1. rhombohedral La4Zn2Al in R-3m: HSE06 hybrid DFT heat of formation -0.2 eV per atom
2. monoclinic ZnSn2O5 in C2/c: r2SCAN meta-GGA mean distance between the Sn site and its first-shell neighbors 2.016 Å
3. tetragonal FePt3Cd2 in P4/mmm: HSE06 hybrid DFT volume per atom 16 Å^3/atom
4. orthorhombic SrAg3 in Pnma: DFT (PBEsol) (remark: without LO-TO splitting) maximum zone-center phonon frequency (no LO-TO splitting) 170 cm-1
5. trigonal CaAt2 in P-3m1: PET-MAD-S 1.6+D3(BJ) (machine-learned potential) bulk modulus 14 GPa
6. MgSn2Se3 in Immm: HSE06 hybrid DFT calculated lowest direct bandgap 0.911 eV
7. monoclinic C10H2F2O2S2 in C2/c: rVV10 calculated lowest direct bandgap 0.991 eV
8. tetragonal LaCoNb2O7Cl in P4/mmm: r2SCAN meta-GGA mean density of states in a window of roughly ±0.4 eV centred on E_F 0.239 states/eV per atom, spin polarization ratio near the Fermi energy -97.39 %, highest spin moment of any atom 2.664 Bohr magnetons [experiment: ordered moment 3.5 μB (for Co, neutron powder diffraction)]
9. Ti2NbN3 in Immm, -3% biaxial strain in the (010) plane: WC mean density of states in a window of roughly ±0.2 eV centred on E_F 0.420 states/eV per atom
10. rhombohedral FeCuBi2O6 in R3: WC (remark: not the ground state) highest spin moment of any atom 2.087 Bohr magnetons
11. rock-salt CdS in Fm-3m, -4.5% equibiaxial strain in (110), other strain components zero: HSE06 hybrid DFT calculated lowest direct bandgap 3.201 eV, E_strained − E_unstrained 56.80 meV per atom, mean in-plane stress (negative in compression) -10.67 GPa [experiment: unstrained CdS (wurtzite, P63mc): band gap 2.45 eV (direct)]
12. orthorhombic NiCuAl2 in Cmme, lattice parameters set to IrCuAl2 values: DFT-LDA mean density of states in a window of roughly ±0.2 eV centred on E_F 0.387 states/eV per atom
13. hexagonal LiTaTe2 in P63/mmc: r2SCAN meta-GGA bulk modulus 56 GPa
14. cubic Mg2Ta2O7 in Fd-3m: r2SCAN meta-GGA Poisson's ratio (Hill) 0.241, polycrystalline longitudinal sound velocity 6.540 km/s, aggregate shear-wave velocity V_S 3.822 km/s, Debye temperature from elastic wave velocities 550.8 K
15. orthorhombic Fe5CoPd4 in Cmmm: DFT (PBEsol) magnetization M 1.7 μB/atom
16. rhombohedral ordered SnS0.2Te0.8 in R3m: r2SCAN meta-GGA heat of formation -0.3 eV per atom